Calculated properties

- KAg<sub>11</sub>V<sub>4</sub>O<sub>16</sub> in Pbca, No. 61: LAK V/N 15.4 Å³/atom
- Nd<sub>4</sub>InSbS<sub>9</sub> in P4<sub>3</sub>2<sub>1</sub>2, No. 96: DFT-PBE V/N 24.6 Å³/atom; vs experiment: volume 23.53 Å³/atom (293 K, diffraction)
- skutterudite cobalt triantimonide: optB86b-vdW V/N 23.3 Å³/atom; vs experiment: volume 23.69 Å³/atom (diffraction)
- AlB2-type zirconium boride: r²SCAN+D3 V/N 10.2 Å³/atom; vs experiment: volume 10.18 Å³/atom (diffraction)
- Ba2YCu4O8 in Cmmm: revTPSS V/N 13.3 Å³/atom; vs experiment: volume 13.47 Å³/atom (diffraction)
- rhombohedral caesium germanium iodide: DFT-PBEsol V/N 40.8 Å³/atom; vs experiment: volume 42.79 Å³/atom (293 K, diffraction)
- Ce3Pd3Bi4 in I-43d: rVV10 V/N 26.2 Å³/atom
- rutile-type osmium(IV) oxide: r²SCAN0 V/N 10.6 Å³/atom; vs experiment: volume 10.75 Å³/atom (diffraction)
- cubic strontium difluoride: DFT (LDA) V/N 15.1 Å³/atom; vs experiment: volume 15.54 Å³/atom (diffraction)
- B1 strontium monotelluride: BEEF-vdW V/N 38.8 Å³/atom
- Nb<sub>2</sub>CAs MAX phase: r²SCAN+rVV10 V/N 14.3 Å³/atom
- Rb<sub>2</sub>CuVS<sub>4</sub> in Fddd, No. 70: B3LYP V/N 29.2 Å³/atom; vs experiment: volume 26.55 Å³/atom (293 K, diffraction)
- ZrGeTe<sub>4</sub> in Cmc2<sub>1</sub>, No. 36: revPBE+D3 V/N 27.3 Å³/atom; vs experiment: volume 29.04 Å³/atom (150 K, diffraction)
- Re<sub>4</sub>Si<sub>7</sub> in Cm, No. 8: BEEF-vdW V/N 13.8 Å³/atom
- alpha-MnS in Fm-3m: vdW-DF3-opt2 V/N 16.4 Å³/atom; vs experiment: volume 17.82 Å³/atom (diffraction)
- BaMn<sub>2</sub>Sb<sub>2</sub> in I4/mmm, No. 139: rVV10 V/N 27.3 Å³/atom
- filled skutterudite LaFe<sub>4</sub>Sb<sub>12</sub>: DFT-PBEsol V/N 21.8 Å³/atom
- metallic rhodium (Rh): revPBE+D3 V/N 13.5 Å³/atom; vs experiment: volume 13.75 Å³/atom (diffraction)
- beryllonite (sodium beryllium phosphate): HSEsol V/N 10.5 Å³/atom; vs experiment: volume 10.65 Å³/atom (diffraction)
- hexagonal Mn5Si3 in P63/mcm: BLYP V/N 12.9 Å³/atom; vs experiment: volume 12.38 Å³/atom (diffraction)
- LuAu<sub>2</sub> in I4/mmm, No. 139: PET-MAD (a learned potential that was trained on r²SCAN), at its own relaxed structure and not DFT's V/N 19.7 Å³/atom
- mercury thioindate (HgIn<sub>2</sub>S<sub>4</sub>) in Fd-3m, No. 227: DFT-PBE V/N 24.1 Å³/atom; vs experiment: volume 22.57 Å³/atom (diffraction)
- 1T-SnSe2 in P-3m1: r²SCAN+D3 V/N 26.3 Å³/atom; vs experiment: volume 25.74 Å³/atom (diffraction)
- CoSn-type RhPb: DFT (LDA) V/N 20.1 Å³/atom; vs experiment: volume 20.61 Å³/atom (diffraction)